When tetragonal ordered BaCdSi0.25Ge0.75 (space group I4mm, No. 107) is calculated with r2SCAN+SOC, the atomic volume is 28.9 Å3/atom.

When MgZn3Se4 (space group P-4m2) is calculated with HSE06, the theoretical E_gap is 2.66 eV.

When SrRu2Ge2 (space group I4/mmm) is calculated with optPBE-vdW, the DOS near E_F (about ±0.2 eV) is 0.453 states/eV per atom.

When monoclinic SrHfO3 (space group C2/m, No. 12) is calculated with r²SCAN, the cell parameter a is 11.61 Å, the lattice parameter b is 3.871 Å, the unit-cell parameter c is 6.762 Å, the mass density is 6.911 g/cm^3, the mean NN distance is 2.099 Å and the β (conventional cell) is 96.54 °. Measurements on SrHfO3 (perovskite) find a density of 7.74 g/cm³ (from unit-cell volume).

When rhombohedral Rb3WO3F3 (space group R3, No. 146) is calculated with r2SCAN+D3(BJ) (remark: without LO-TO splitting), the highest phonon wavenumber at q = 0 (without LO–TO splitting) is 923 cm^-1.

When rhombohedral YSc2AlN4 (space group R-3m, No. 166) is calculated with PET-OMat-S (machine-learned potential), the bulk modulus B_0 is 190 GPa.

We ran r²SCAN on rhombohedral GeTe (biaxial ε_∥ = -2.4%, (10-10) plane) and found that its min. optical phonon freq. at Γ (imag. as negative) is 74.81 cm^-1, its average lattice thermal conductivity at 300 K is 3.187 W m-1 K-1 and its κ_l,avg (300 K, no isotope scattering) is 3.271 W m-1 K-1. Measurements on unstrained GeTe (R3m) find a thermal conductivity of 3 W/(m K) (300 K, lattice part).

We ran r2SCAN+SOC on BeCu2GeTe4 (space group I-42m) and found that its atomic volume is 25.7 Å3/atom.

We ran PBEsol on tetragonal CoAl5 (space group I4/mcm, No. 140) and found that its E_form is -0.27 eV atom⁻¹.

When monoclinic Ba2Bi2O2Se3 (space group C2/m, No. 12) is calculated with PBEsol, the min. optical phonon freq. at Γ (imag. as negative) is 52.14 cm^-1, the ⟨ε_∞⟩ is 9.373 and the direction-averaged n(0) is 3.062.

When rutile SnO2 is calculated with PBEsol (remark: without LO-TO splitting), the highest phonon wavenumber at q = 0 (without LO–TO splitting) is 733 cm^-1. When SnO2 (P42/mnm) is measured, the highest zone-centre phonon is 782 cm⁻¹ (rutile, single crystal, B2g).

We ran r²SCAN on orthorhombic BaMgF4 (space group Cmc21, No. 36) and found that its cell parameter a is 4.124 Å, its lattice parameter b is 14.48 Å, its unit-cell parameter c is 5.820 Å, its mass density is 4.542 g/cm^3 and its mean NN distance is 2.077 Å. Measurements on it find a = 4.127, b = 14.514, c = 5.82 Å (250 K, diffraction, on the paper's own axes) and a density of 4.539 g/cm³ (orthorhombic, 293 K, X-ray density).